| formula | symmetry | case | theory | remark | result | measured |
|---|---|---|---|---|---|---|
| Mn3CoNi4 | P4/mmm | - | SCAN | - | magnetic moment 1.8 μB/atom | - |
| CH6BF4N3 | R3m | at 3 GPa | rVV10 | - | hole mass (harmonic mean over directions) 2.854 m_e | - |
| ordered Zr0.5Ti1.5B | P-1 | -1.5% (100) biaxial strain | PET-MAD-S 1.6 (machine-learned potential) | - | energy relative to the unstrained cell 5.777 meV/atom; mean in-plane stress, positive in tension -4.322 GPa | - |
| CV2 | P-3m1 | -1% (11-20) biaxial strain | PET-OMAD-S (machine-learned potential) | - | energy relative to the unstrained cell 3.133 meV/atom; mean in-plane stress, positive in tension -4.884 GPa | - |
| C8H7ClO2Ru | P-1 | +3% (001) biaxial strain | r2SCAN+D3(BJ) | - | volume 12 Å³/atom | - |
| ordered SnS0.4Se0.4Te0.2 | R3m | at 0.5 GPa | PBEsol | - | lattice constant a 4.189 Å; lattice constant c 51.04 Å; density 6.056 g/cm³; mean distance to the nearest neighbour 2.934 Å; shortest distance from Sn to its first shell of neighbours 2.880 Å; longest distance from Sn to its first shell of neighbours 3.107 Å | - |
| CdZn2Y2 | P4/mbm | lattice fixed to that of Y2Zn2In | HSE06 | - | computed band gap 0.0 eV | - |
| TiSe2 | - | sheet | r2SCAN+SOC | doubtful | work function 5.4 eV | - |
| In2O3 | Cmc21 | - | PET-MAD-S 1.6 (machine-learned potential) | - | volume 19 Å³/atom | In2O3 (R-3c): volume = 12.61 Å³/atom (diffraction) |
| Fe6GaTl | P4/mmm | +1.5% biaxial strain in the (001) plane, other dimensions held | PBEsol | - | mean distance to the nearest neighbour 2.572 Å; shortest distance from Tl to its first shell of neighbours 2.686 Å; longest distance from Tl to its first shell of neighbours 2.708 Å | - |
| B6P2AsSb3 | P3m1 | - | TASK | doubtful: the gap is so narrow that the bands may be inverted | hole mass (harmonic mean over directions) 0.262 m_e | - |
| ordered ZnS0.5Te0.5 | I-42d | - | PET-MAD-S 1.6+D3(BJ) (machine-learned potential) | - | volume 23 Å³/atom | - |
| S | P21/c | at 6 GPa | HSE12s | - | computed band gap 2.8 eV | S (Fddd) at ambient pressure: band gap = 2.6 eV (300 K) |
| gamma-Y2Si2O7 | - | - | LDA | doubtful: it includes the strain energy of another functional's geometry | formation energy -3.6 eV/atom | - |
| As8Te3 | R-3m | -1.5% (0001) biaxial strain | optB88-vdW | - | density of states within about 0.4 eV of the Fermi level 0.200 states/eV per atom | - |
| BiNS2F6 | Cmmm | - | rev-vdW-DF2 | - | volume 18 Å³/atom | - |